{"compound": "B2 MgAg", "system": "under uniaxial strain of +1.5% in the [110] direction", "method": "PBE", "mean atomic volume [Å^3/atom]": 19, "lab value": "unstrained MgAg (Pm-3m): volume = 18.16 Å³/atom (diffraction)"}
{"compound": "Ag4Cu5Sn2Sb", "space_group": "Cm", "method": "r2SCAN", "mean atomic volume [Å^3/atom]": 16}
{"compound": "BaPbS2", "space_group": "R-3m", "system": "-1% uniaxial strain along [11-20]", "method": "PET-OMAD-S (machine-learned potential)", "mean atomic volume [Å^3/atom]": 29}
{"compound": "ordered Mg0.6Zn0.4S0.6Se0.4", "space_group": "Cm, no. 8", "method": "r2SCAN", "mean atomic volume [Å^3/atom]": 23}